First-principles data

Q: What does PET-OMat-S (machine-learned potential) give for substitutional Fe on the W site in MoSe$_3$TeW (space group P3m1, No. 156) (1 in 4) (remark: doubtful: it includes the strain energy of another functional's geometry)?
A: The substitution energy is 1.11 eV.

Task: estimate the PET-OMAD-S (machine-learned potential) result for InGa3AlP2As3 (space group Cm).
Answer: shear modulus (VRH average) 35.68 GPa, polycrystalline Young's modulus (Hill) 90.93 GPa, ω$_{max}$(Γ) of the simulation cell 399.4 1/cm, mixing enthalpy with respect to Cm In$_4$AlP$_2$As$_3$ and Cm Ga$_4$AlP$_2$As$_3$ 5.357 meV atom⁻¹, isotropic Poisson ratio (VRH) 0.274 and empirical Vickers hardness estimate 5.388 GPa

Task: estimate the GGA-PBEsol result for a neutral As vacancy in Li2Mg3As2Se (space group P4/mmm) (32-atom cell, from the pure elements).
Answer: formation energy E$_f$ 1.50 eV

Task: estimate the optB88-vdW result for a neutral Ta-on-Mo antisite in a sheet of TaMoS4 (36-atom cell, from the pure elements) (remark: doubtful: it includes the strain energy of another functional's geometry).
Answer: formation energy E$_f$ -0.76 eV

Q: What does HSE give for the (11-20) surface of Sn4GeSeTe4 (space group R3m) (8.8 Å film)?
A: The conduction band minimum below the vacuum level is 3.86 eV.

Task: estimate the HSE06@PBE result for the (100) Al$_2$GaP$_3$ surface (space group Imm2, No. 44) (7.7 Å film).
Answer: ionization potential (IP) 6.12 eV

Task: estimate the PET-OMAD-S (machine-learned potential) result for substitutional P on the Se site (site 1 of 3) in Pb$_2$S$_3$Se$_3$Sn$_4$ (space group Pm, No. 6) (1 in 6).
Answer: substitution energy 1.03 eV

Task: estimate the GGA-PBEsol result for the (11-20) surface of In2GaAs3 (space group P3m1) (6.3 Å film).
Answer: surface energy γ 0.59 J/m2

Task: estimate the PW91 result for substitutional Cl on the O site in MnO (manganous oxide) (space group R$\bar{3}$m, No. 166) (1 in 14) (remark: doubtful: it includes the strain energy of another functional's geometry).
Answer: substitution energy 3.41 eV

Task: estimate the GGA-PBE result for substitutional Co on the Ir site in IrRu (space group R$\bar{3}$m, No. 166) (1 in 16).
Answer: a-axis length 2.702 Å, unit-cell parameter c 13.32 Å, mean dopant–neighbour distance over the 12 closest atoms 2.684 Å and relative change in mean atomic volume -0.789 %

Q: What does GGA-PBE give for fcc elemental iron (remark: not the ground state)?
A: The a-axis length is 3.495 Å, the theoretical density is 8.688 g/cm^3, the mean nearest-neighbor separation is 2.471 Å and the smallest interatomic separation is 2.471 Å.
In the lab, it shows a = 3.647 Å (γ (fcc), above 912 °C) and a density of 7.65 g/cm³ (γ, fcc, high-temperature phase).

Task: estimate the LDA result for CoNi$_5$Pd$_2$Si$_8$ (space group Pm, No. 6).
Answer: electronic DOS in a window of about ±0.4 eV centered on the Fermi energy 0.285 states/eV per atom

Q: What does MS2 give for zinc-blende GaP (space group F-43m)?
A: The V/N is 20.7 Å^3/atom.
Experiment gives it a volume of 20.24 Å³/atom (diffraction).

Q: What does GGA-PBE give for K4AgAuBi2 (space group C2/m) (remark: doubtful)?
A: The mean electronic dielectric constant ε$_∞$ is 8.984 and the long-wavelength index of refraction (isotropic average) is 2.997.

Task: estimate the r²SCAN result for Al$_3$GaN$_{10}$Sc$_6$ (space group Amm2, No. 38).
Answer: effective mass of electrons 0.27 mₑ

Task: estimate the GGA-PBEsol result for the (100) Ge$_2$NiPd surface (space group Pmn2$_1$, No. 31) (7.1 Å film).
Answer: work function 4.53 eV

Q: What does PBE+D3(BJ) give for a sheet of Bi2TeSe2 (space group C2/m) (1 layer)?
A: The ionization potential (IP) is 5.51 eV.

Task: estimate the rev-vdW-DF2 result for the neutral Ge self-interstitial in Ge$_2$InSbSe$_5$ (space group P3m1, No. 156) (36-atom cell).
Answer: theoretical E$_{gap}$ (HOMO-LUMO) 0.000 eV

Q: What does GGA-PBEsol give for the (010) InSn surface (space group C2/m, No. 12) (6.8 Å film)?
A: The surface energy γ is 0.43 J/m2.

Task: estimate the GGA-PBEsol result for substitutional Bi on the Te site in MnTe$_2$ (manganese ditelluride) (space group Pa$\bar{3}$, No. 205) (1 in 16) (remark: not the ground state).
Answer: a-axis length 6.537 Å, mean dopant–neighbour distance over the 4 closest atoms 2.840 Å and relative change in mean atomic volume 12.21 %

Task: estimate the PET-MAD-S 1.6 (machine-learned potential) result for the (11$\bar{2}$0) AlAs$_4$BGa$_2$ surface (space group P3m1, No. 156) (9.6 Å film).
Answer: surface energy γ 0.50 J/m2

Q: What does PET-OMat-S (machine-learned potential) give for substitutional Hg on the In site in GaInN$_2$ (space group P3m1, No. 156) (1 in 9)?
A: The substitution energy is 3.01 eV.

Task: estimate the LDA result for Al$_7$Ga (space group R$\bar{3}$m, No. 166).
Answer: a-axis length 2.749 Å, unit-cell parameter c 59.23 Å, theoretical density 3.324 g/cm^3, mean nearest-neighbor separation 2.749 Å and average bond length from Ga to its 12 closest atoms 2.869 Å

Task: estimate the PW91 result for substitutional Pb on the Zr site in N$_2$TiZr (space group R$\bar{3}$m, No. 166) (14.3% Pb).
Answer: electronic DOS in a window of about ±0.4 eV centered on the Fermi energy 0.352 states/eV per atom